First-principles data

TiSn2Se6 in C2/m (-0.5% uniaxial strain along [010]) was studied in PBE+D3(BJ), where its volume equals 24 Å³ per atom. Within SevenNet-l3i5 (machine-learned potential), InGaAsSb in P3m1, #156 ((10-10)-plane biaxial strain: +1.6%) is found to have a volume of 31 Å³ per atom. Sr2HfRuO6 in P4/mmm, #123 ((100)-plane biaxial strain: -2.4%) was studied in PBE, where its volume equals 13 Å³ per atom. CuFeV4O12 in P-1, #2 (uniaxially strained by -0.5% along [100]) was studied in LDA, where its volume equals 12 Å³ per atom. Within PBE, HfTaSi4 in F222, #22 is found to have a volume of 15 Å³ per atom. Within LDA, diamond-cubic Ge in Fd-3m is found to have a volume of 22 Å³ per atom. In the lab, it shows a volume of 22.63 Å³/atom (diffraction). Within optB88-vdW, platinum dibismuthide in I4/mmm, #139 ((001)-plane biaxial strain: +2%) is found to have a volume of 27 Å³ per atom. In the lab, unstrained PtBi2 (Pa-3) shows a volume of 25.08 Å³/atom (diffraction). Within PBEsol, manganese selenide in R-3m, #166 ((11-20)-plane biaxial strain: -2%) is found to have a volume of 18 Å³ per atom. Experimentally, unstrained MnSe (P63mc) has a volume of 24.70 Å³/atom (diffraction). ordered InAs0.5Sb0.5 in C222, #21 was studied in PBEsol, where its volume equals 25 Å³ per atom. Within GFN1-xTB (tight binding), ordered AlP0.375As0.625 in R3m, #160 ((0001)-plane biaxial strain: +2%) is found to have a volume of 22 Å³ per atom. Within LDA, AsTe in Fm-3m, #225 ((111)-plane biaxial strain: +1%) is found to have a volume of 25 Å³ per atom. ordered Ta1.5Nb0.5O5 in Pmm2, #25 was studied in PBE, where its volume equals 13 Å³ per atom. Within PBE, zinc telluride is found to have a volume of 30 Å³ per atom. Experimentally, it has a volume of 28.22 Å³/atom (diffraction). ordered Al0.25Ga0.75N in Imm2, #44 was studied in PBE+D3(BJ), where its volume equals 13 Å³ per atom. Within PBE, greenockite (cadmium sulfide) is found to have a volume of 26 Å³ per atom. As measured, CdS (P63mc) has a volume of 25.12 Å³/atom (diffraction). Within PBEsol, Ti6CN5 in P2/m, #10 ((001)-plane biaxial strain: +2.4%) is found to have a volume of 10 Å³ per atom. Sn4Pb2Se3Te3 in P2/m, #10 (P = 4 GPa) was studied in PBEsol, where its volume equals 28 Å³ per atom. Within LDA, CdSc2S4 in Fd-3m, #227 is found to have a volume of 21 Å³ per atom. Within PET-OMat-S (machine-learned potential), NbMo2 in Fmmm, #69 is found to have a volume of 17 Å³ per atom. Within PBE, GeBiSbTe4 in I-4m2 is found to have a volume of 33 Å³ per atom. In3Sb2As in P3m1, #156 was studied in SevenNet-l3i5 (machine-learned potential), where its volume equals 34 Å³ per atom. TiNb2MoN4 in P3m1, #156 was studied in PBE, where its volume equals 10 Å³ per atom. Within PBE, Li2TiMoO6 in P4/mmm is found to have a volume of 11 Å³ per atom. InGa3Se2S2 in P3m1 (-0.75% biaxial strain in the (0001) plane) was studied in PBE+D4, where its volume equals 24 Å³ per atom.